Q: What does RPBE give for orthorhombic PdS$_2$ (remark: it relaxed far from the starting structure)?
A: The formation energy is -0.26 eV/atom.
Measurements on it find a formation enthalpy of -78 kJ/mol (give or take 0.044, at 298 K).

Q: What does PBEsol give for strontianite (SrCO$_3$) [Pnma, No. 62]?
A: The formation energy is -2.37 eV/atom.
When SrCO3 (Pnma) is measured, the formation enthalpy is -1218.7 kJ/mol (strontianite, 298.15 K).

Task: estimate the B3LYP result for BiMn2O5 [Pbam].
Answer: formation energy -1.76 eV/atom

Task: estimate the HSE06, corrected for spin-orbit coupling result for Nd3Te4 [I-43d].
Answer: formation energy -1.66 eV/atom